Computed values

| Formula | Symmetry | System | lab value | Theory | Remark | Result |
|---|---|---|---|---|---|---|
| WIr | I41/amd | - | WIr (Pmma): volume 14.78 Å³/atom (diffraction) | r2SCAN+rVV10 | - | average volume per atom 15 Å^3/atom |
| Cs2AgRhCl6 | Fm-3m | - | - | rSCAN | doubtful: it includes the strain energy of another functional's geometry | ΔE$_{f}$ -1.4 eV per atom |
| B$_{5}$N$_{3}$Sb$_{2}$ | Imm2, orthorhombic | - | - | DFT-PBEsol | - | average volume per atom 11 Å^3/atom |
| ScTe$_{2}$ | C2/m, monoclinic | - | - | HSE03 | - | average volume per atom 27 Å^3/atom |
| Bi$_{4}$Al$_{3}$GaO$_{12}$ | P$\bar{1}$, triclinic | - | - | SevenNet-0 (machine-learned potential) | - | average volume per atom 11 Å^3/atom |
| Pt$_{2}$Ge | I4/mmm, tetragonal | - | - | DFT (LDA) | - | electronic density of states near the Fermi level (within about 0.2 eV) 0.262 states/eV per atom; average band velocity magnitude at E$_{F}$ 10.54 10⁵ m/s |
| PtCuIn$_{4}$ | I422, tetragonal | - | - | DFT-r2SCAN | - | Drude ħω_p (rms average over x, y and z) 6.955 eV; unscreened plasma energy in the basal plane 7.047 eV; unscreened plasma frequency along c 6.768 eV; direction-averaged resistivity scaling figure of merit (ρ$_{0λ}$) 10.48 10⁻¹⁶ Ω m²; basal-plane ρλ 10.58 10⁻¹⁶ Ω m²; ρ$_{0λ}$ along c 10.27 10⁻¹⁶ Ω m² |
| Cd$_{2}$Be$_{3}$STe$_{4}$ | R3m, rhombohedral | - | - | DFT-r2SCAN | - | calculated minimum vertical band gap 0.973 eV |
| MoVSe$_{2}$Te$_{2}$ | P3m1, trigonal | - | - | rVV10 | - | lowest zone-center optical phonon frequency (negative if imaginary) 21.08 1/cm |
| Ge$_{3}$C | R3m, rhombohedral | - | - | PET-OMat-S (machine-learned potential) | - | ΔE$_{f}$ 0.5 eV per atom |
| InPb | P4/mmm, tetragonal | - | - | DFT-PBEsol | - | average volume per atom 28 Å^3/atom |
| Y2TeSe | R3m | +0.75% uniaxial strain along [11-20] | - | DFT (LDA) | - | electronic density of states near the Fermi level (within about 0.2 eV) 0.206 states/eV per atom |
| ZrCoSi$_{2}$ | R$\bar{3}$m, rhombohedral | - | - | HSEsol | - | calculated band gap 0.0 eV |
| Nb$_{2}$SnSSe$_{5}$ | P3m1, trigonal | - | - | GAM | - | electronic density of states near the Fermi level (within about 0.2 eV) 0.540 states/eV per atom |
| Ca$_{3}$SeO$_{6}$ | R$\bar{3}$, rhombohedral | - | - | PBE0 | - | B$_{0}$ 124 GPa |
| D019 MoRh$_{3}$ | P6$_{3}$/mmc, hexagonal | - | - | AM05+SOC | - | electronic density of states near the Fermi level (within about 0.4 eV) 0.812 states/eV per atom |
| RuNiGe | P4/nmm, tetragonal | - | - | DFT-r2SCAN | - | ΔE$_{f}$ -0.1 eV per atom |
| GeMoTe3 | R-3 | - | - | rVV10 | without LO-TO splitting | top zone-centre optical mode 261 1/cm |
| Mg$_{3}$CdO$_{4}$ | Pmmm, orthorhombic | uniaxial strain ∥ [100]: +0.75% | - | DFT-HSE06 | - | average volume per atom 10 Å^3/atom |
| Ga$_{3}$AlB$_{3}$N$_{7}$ | R3m, rhombohedral | under 4 GPa | - | DFT-r2SCAN | without LO-TO splitting | top zone-centre optical mode 1228 1/cm |
| SnTe | R-3m | -0.75% biaxial strain in the (0001) plane | unstrained SnTe (NaCl type, Fm-3m): band gap 0.18 eV (at L) | LDA (VWN) | - | calculated band gap 0.0 eV |
| Ba$_{2}$TiTaO$_{6}$ | P4/mmm, tetragonal | - | - | MACE-MPA-0 (machine-learned potential) | - | lowest zone-center optical phonon frequency (negative if imaginary) -87.15 1/cm |
| AgMgSbO$_{4}$ | I$\bar{4}$, tetragonal | - | - | DFT-HSE06 | - | effective mass of electrons 0.42 mₑ |
| TeO3 | R-3c | - | - | DFT-HSE06 | - | calculated minimum vertical band gap 2.935 eV |
| Cd$_{2}$Fe$_{3}$Si | R$\bar{3}$m, rhombohedral | - | - | DFT-HSE06 | - | electronic density of states near the Fermi level (within about 0.2 eV) 0.286 states/eV per atom; electron spin polarization in an energy window around E$_{F}$ -42.03 %; polycrystalline shear modulus in the Voigt-Reuss-Hill approximation 64.96 GPa; Young's modulus (Voigt–Reuss–Hill average) 160.2 GPa; C11 188.3 GPa; C12 66.85 GPa |
| SrAuSb | P$\bar{6}$m2, hexagonal | uniaxial strain ∥ [11$\bar{2}$0]: -0.8% | - | MACE-MPA-0 (machine-learned potential) | - | strain energy E$_{s}$ 0.469 meV per atom; uniaxial stress σ (positive in tension) -0.653 GPa |
| osbornite (titanium nitride) | - | under biaxial strain of -2% in the (111) plane | - | DFT-r2SCAN | - | lowest zone-center optical phonon frequency (negative if imaginary) 543.4 1/cm |
| InGa3N4 | Pm | - | InGa3N4 (alloy, P63mc): band gap 2.55 eV (film, 105 nm, 295 K, optical transmission) | GW (G0W0@r2SCAN) | - | calculated band gap 2.2 eV |
| GaCu$_{3}$ | Pm$\bar{3}$m, cubic | - | - | LAK | - | electronic density of states near the Fermi level (within about 0.2 eV) 0.285 states/eV per atom; average band velocity magnitude at E$_{F}$ 11.28 10⁵ m/s |
| monoclinic Sn₄AsBr₅ | C2/m | - | - | DFT-PBEsol | - | θ$_{D}$ from the mean sound velocity 121.5 K |
| rhombohedral CdSrO₂ | R3̄m | - | - | DFT-PBEsol | - | B$_{0}$ 114 GPa |
| Ba2LuPO6 | Fm-3m | - | - | DFT-r2SCAN | - | ΔE$_{f}$ -3.1 eV per atom |